DFT results

According to r2SCAN+rVV10, monoclinic CsAgHfSe<sub>3</sub> (cesium silver hafnium selenide) (P2<sub>1</sub>/m) has a formation energy from the elements of -1.27 eV atom⁻¹. At the DFT-r2SCAN level, tetragonal Y<sub>2</sub>NbPt<sub>4</sub>Ge<sub>3</sub> (yttrium niobium platinum germanide) (P-4m2) shows a formation energy from the elements of -0.93 eV atom⁻¹. At the r2SCAN+rVV10 level, trigonal RbNaZrBr<sub>6</sub> (rubidium sodium zirconium bromide) (P-31c) shows a formation energy from the elements of -1.73 eV atom⁻¹. According to DFT-r2SCAN, hexagonal Sr-Ca-Pd-In compound SrCaPd<sub>4</sub>In<sub>2</sub> (P-6m2) has a formation energy from the elements of -0.71 eV atom⁻¹. At the r2SCAN+rVV10 level, K₂CeI₂Cl₄ (C2/m) shows a formation energy from the elements of -2.04 eV atom⁻¹. According to DFT-r2SCAN, tetragonal Mn-Ni-Ir compound MnNiIr<sub>2</sub> (P4/mmm) has a formation energy from the elements of -0.21 eV atom⁻¹. At the r2SCAN+rVV10 level, monoclinic AlAsS<sub>3</sub> (C2/m) shows a formation energy from the elements of -0.67 eV atom⁻¹. According to r2SCAN+rVV10, triclinic NaLi<sub>2</sub>PuBr<sub>8</sub> (sodium lithium plutonium bromide) (P-1) has a formation energy from the elements of -1.45 eV atom⁻¹. According to DFT-r2SCAN, monoclinic Ba-Sr-Au compound Ba<sub>2</sub>Sr<sub>3</sub>Au<sub>4</sub> (P2<sub>1</sub>/c) has a formation energy from the elements of -0.75 eV atom⁻¹. According to r2SCAN+rVV10, monoclinic C<sub>13</sub>H<sub>14</sub>N<sub>2</sub>O<sub>4</sub>S<sub>2</sub> (P2<sub>1</sub>) has a formation energy from the elements of -0.24 eV atom⁻¹. At the r2SCAN+rVV10 level, monoclinic RbHIBr (Pm) shows a formation energy from the elements of -0.97 eV atom⁻¹. According to DFT-r2SCAN, Cu2Sb (P4/nmm) has a formation energy from the elements of 0.03 eV atom⁻¹. Experiment gives it a formation enthalpy of -12 kJ/mol (thermochemical compilation).